Within DFT-PBEsol, BaSrIrO4 [I4mm] is found to have a unit cell dimension a of 3.933 Å, a c lattice constant of 12.88 Å, a ρ_calc of 8.019 g/cm3 and an average nearest-neighbor distance of 2.149 Å.
Within PBE+D3(BJ), orthorhombic Mo3ReS8 [Imm2, No. 44] (+0.75% uniaxial deformation along [100]) is found to have a unit cell dimension a of 3.157 Å, a lattice parameter b of 24.05 Å, a c lattice constant of 5.444 Å, a ρ_calc of 5.870 g/cm3, an average nearest-neighbor distance of 2.392 Å and a shortest center-to-vertex distance in the Mo coordination polyhedron of 2.398 Å.
Nb5Ga13 [Cmmm] (-1% uniaxial strain along [001]) was studied in DFT-PBE, where its unit cell dimension a equals 3.817 Å, its lattice parameter b equals 40.72 Å, its c lattice constant equals 3.760 Å, its ρ_calc equals 7.791 g/cm3, its average nearest-neighbor distance equals 2.678 Å and its shortest center-to-vertex distance in the Ga coordination polyhedron equals 2.624 Å. Experimentally, Nb5Ga13 (Cmmm) has a = 3.778, b = 40.335, c = 3.778 Å (diffraction, on the paper's own axes).
monoclinic Y2ScInN4 [Cm, No. 8] was studied in DFT-PBE, where its unit cell dimension a equals 11.15 Å, its lattice parameter b equals 3.380 Å, its c lattice constant equals 5.839 Å, its ρ_calc equals 6.021 g/cm3, its average nearest-neighbor distance equals 2.321 Å and its conventional-cell β equals 99.24 deg.
Within DFT-PBE, rhombohedral Ba2BiTaO6 is found to have a unit cell dimension a of 6.148 Å, a c lattice constant of 14.85 Å, a ρ_calc of 7.796 g/cm3, an average nearest-neighbor distance of 2.196 Å and a shortest Bi nearest-neighbor distance of 2.365 Å.
GeSi2O6 [C222] (+2% uniaxial strain along [001]) was studied in DFT-PBE, where its unit cell dimension a equals 5.160 Å, its lattice parameter b equals 9.049 Å, its c lattice constant equals 5.839 Å, its ρ_calc equals 2.738 g/cm3, its average nearest-neighbor distance equals 1.649 Å and its average strain perpendicular to the loading direction equals -0.866 %.
orthorhombic Al2Ga2PSb3 [Amm2, No. 38] (under an applied pressure of 0.5 GPa) was studied in DFT-PBEsol, where its unit cell dimension a equals 4.210 Å, its lattice parameter b equals 8.425 Å, its c lattice constant equals 11.90 Å, its ρ_calc equals 4.639 g/cm3, its average nearest-neighbor distance equals 2.516 Å and its shortest center-to-vertex distance in the P coordination polyhedron equals 2.422 Å.
A sheet of InGa5Te6 was studied in DFT-r2SCAN, where its unit cell dimension a equals 4.132 Å, its lattice parameter b equals 23.83 Å, its average nearest-neighbor distance equals 2.583 Å, its vertical height h between the lowest and highest atoms equals 5.550 Å, its shortest center-to-vertex distance in the In coordination polyhedron equals 2.592 Å and its longest In bond length in the first coordination shell equals 2.831 Å.